The (0 1 0) face of monoclinic ordered Hf0.5Ti0.5O2 (Pc, No. 7) (film thickness 5.0 Å) was studied in PBE, where its mean NN distance equals 1.917 Å, its vertical distance between the film's topmost and bottommost nuclei equals 4.206 Å and its shortest nearest-neighbor distance equals 1.830 Å.

A neutral Sb vacancy (next to 4 In) in In2GaSb3 (P3m1) (24-atom cell) was studied in LDA (remark: doubtful), where its near-Fermi-level density of states (DOS, window half-width ≈ 0.4 eV) equals 0.189 states/eV per atom.

Within LDA, the (0 1 0) face of Pt2Mo-type Ni2V (film thickness 7.0 Å) is found to have a workfunction of 4.7 eV.

Zn2SnGeO6 (Ima2) was studied in r2SCAN (remark: doubtful: it includes the strain energy of another functional's geometry), where its formation enthalpy equals -1.6 eV per atom.

The (010) surface of GaAl2AsSb2 (Imm2) (6.4 Å film) was studied in rSCAN, where its ionization potential (IP) equals 5.2 eV.

Within PBEsol, a Mn-on-Fe substitution (site 1 of 2) in hexagonal Fe-W compound Fe2W (P63/mmc, No. 194) (12.5% Mn doping) (remark: doubtful) is found to have a near-Fermi-level density of states (DOS, window half-width ≈ 0.4 eV) of 1.173 states/eV per atom, a spin polarization near the Fermi level of 1.76 %, a total spin magnetic moment of the cell of 3.865 μ_B and a maximum local spin moment of 0.947 μ_B.

A two-dimensional crystal of monoclinic tantalum molybdenum oxide TaMoO4 (Pm, No. 6) (layer number N = 1) was studied in LDA, where its near-Fermi-level density of states (DOS, window half-width ≈ 0.2 eV) equals 0.295 states/eV per atom.

Within PBE, the (1 1 1) face of cubic Mn (Fm-3m, No. 225) (film thickness 18.2 Å) (remark: doubtful) is found to have a near-Fermi-level density of states (DOS, window half-width ≈ 0.2 eV) of 1.385 states/eV per atom.

The (100) surface of Si5C3Ge2 (C2) (15.3 Å film) was studied in r2SCAN (remark: doubtful: the cells may differ in a second way, such as a distortion that only some of them made, so their differences needn't come from the stated change), where its ionization potential (IP) equals 4.8 eV.

Within HSE06@PBE, the (0 1 0) face of orthorhombic tantalum oxide Ta2O5 (Cmmm, No. 65) (film thickness 13.1 Å) is found to have a calculated direct band gap of 3.756 eV. When bulk Ta2O5 (Amm2) is measured, the band gap is 4.0 eV (powder, diffuse reflectance).

A neutral Se-site vacancy (site 2 of 3) in a sheet of ordered GeS0.25Se0.75 (32 atoms/cell) was studied in PBE (remark: doubtful: the k-points may have missed a band edge, or a crossing of bands), where its calculated largest E_g near the Fermi energy equals 0.785 eV and its calculated occupied-unoccupied gap equals 0.785 eV.

triclinic H2Zn4AsPO10 (P1, No. 1) was studied in RPBE (remark: doubtful: it includes the strain energy of another functional's geometry), where its mixing enthalpy with respect to P-1 HZn2PO5 and P-1 HZn2AsO5 equals 2.451 meV atom⁻¹.